DFT results

wurtzite InSb (P63mc), +0.5% biaxial strain in the (11-20) plane; MACE-MPA-0 (machine-learned potential); volume: 36.3 Å³ per atom; vs experiment: unstrained InSb (F-43m): volume = 33.85 Å³/atom (diffraction)
GeSi3O8 (C2); GGA-PBEsol; volume: 14.8 Å³ per atom
Cd3Na2Te4 (P-43m), at 1 GPa; PBE+D3(BJ); volume: 32.1 Å³ per atom
Ni3Pt3Fe2 (P4mm), +2% uniaxial strain along [001]; EAM (force field); volume: 12.2 Å³ per atom